Benchmark for ferroelectric RbH2PO4

Polarization. Experiment gives 5.6 μC/cm² (spontaneous polarisation, below Curie temperature). Calculations give 6.1 μC/cm² with r²SCAN.

Volume. Experiment gives 13.04 Å³/atom (diffraction). Calculations give 13.73 Å³/atom with HSE, 13.3 Å³/atom with r²SCAN and 12.9 Å³/atom with r2SCAN+rVV10.